DFT results

According to PET-OMAD-S (machine-learned potential), ZrTiPd2Si4 in P4mm has an incompressibility of 134 GPa.

According to PET-OMat-S (machine-learned potential), LaPtNiAl in R3m has an incompressibility of 86 GPa.

According to PET-OMat-S (machine-learned potential), Mo2 Pt1 Ti2 in I4/mmm, #139 has an incompressibility of 193 GPa.

According to MACE-MPA-0 (machine-learned potential), ScAlO3 in P21/m has an incompressibility of 141 GPa. As measured, ScAlO3 (orthorhombic perovskite, Pnma) has a bulk modulus of 218 GPa (298 K).

At the DFT (PBEsol) level, F1 H3 K2 Mg1 in Immm, #71 shows an incompressibility of 28 GPa.

According to HSE06 hybrid DFT, LaPd5Al2 in I4/mmm has an incompressibility of 126 GPa.

According to DFT (PBEsol), Bi1 O6 Sr2 Ta1 in R-3, #148 has an incompressibility of 131 GPa.

According to MACE-MPA-0 (machine-learned potential), S1 Se1 Sr6 Te4 in C2/m, #12 has an incompressibility of 35 GPa.

At the GFN1-xTB (tight binding) level, Cd1 Ga4 O8 Zn1 in C2/m, #12 shows an incompressibility of 97 GPa.

According to DFT (PBEsol), CuAl2Ga3O8 in R3m has an incompressibility of 187 GPa.

At the PET-OMat-S+D3(BJ) (machine-learned potential) level, Rh4Bi4SeS3 in R3 shows an incompressibility of 120 GPa.

At the MACE-MPA-0 (machine-learned potential) level, Al1 Cu1 Mo2 Ru4 in R-3m, #166 shows an incompressibility of 282 GPa.

At the DFT (PBEsol) level, TaIrSi in F-43m shows an incompressibility of 229 GPa.

At the DFT (PBEsol) level, Hg4 S1 Te3 in P3m1, #156 shows an incompressibility of 44 GPa.

According to DFT (PBEsol), Li2BaMg2Ga2 in R-3m has an incompressibility of 32 GPa.

At the DFT (PBEsol) level, C1 Ge2 Pb2 Si1 in P3m1, #156 shows an incompressibility of 61 GPa.

At the HSEsol level, Li1 Rh2 Ti1 in P4/mmm, #123 shows an incompressibility of 163 GPa.

According to DFT (PBEsol), S3 Si2 Te1 in C2, #5 has an incompressibility of 24 GPa.

At the HSE06 hybrid DFT level, Ca1 Y1 Zn1 in I4mm, #107 shows an incompressibility of 36 GPa.

According to DFT (PBEsol), Sb2TlO4F in C2/m has an incompressibility of 66 GPa.

According to PET-OMAD-S (machine-learned potential), Mg6SeS5 in P-62m has an incompressibility of 73 GPa.

According to SevenNet-0 (machine-learned potential), Fe5Al2 in R-3m has an incompressibility of 141 GPa.

At the PET-MAD-S 1.6 (machine-learned potential) level, Au1 Ba2 N1 in R-3m, #166 shows an incompressibility of 38 GPa.

At the HSE06 hybrid DFT level, Cu1 Rh1 Sn1 Ti1 in F-43m, #216 (remark: doubtful: the cell is unstable against strain in DFT) shows an incompressibility of 171 GPa.

At the HSE06 hybrid DFT level, Ag2 Ba1 Sn3 in P6/mmm, #191 shows an incompressibility of 51 GPa.

At the DFT (PBEsol) level, Al1 In1 P1 Sb1 in Pmc21, #26 shows an incompressibility of 60 GPa.

According to HSE06 hybrid DFT, Ni4ZnCuAl2 in Cmmm has an incompressibility of 169 GPa.

According to DFT (PBEsol), Mg2HgPb in Fm-3m has an incompressibility of 49 GPa.

At the DFT (PBEsol) level, Cs1 Li1 Mg1 Te2 in I-4m2, #119 shows an incompressibility of 20 GPa.

According to MACE-MPA-0 (machine-learned potential), Cu1 Mn2 Y1 in R3m, #160 has an incompressibility of 82 GPa.

At the HSE06 hybrid DFT level, Ir1 Si2 in I4/mcm, #140 shows an incompressibility of 227 GPa.

According to PET-OMAD-S (machine-learned potential), Fe (iron) in Fm-3m, #225 has an incompressibility of 300 GPa. Measurements on Fe (body-centered cubic, Im-3m) find a bulk modulus of 166.4 GPa (ultrasonic).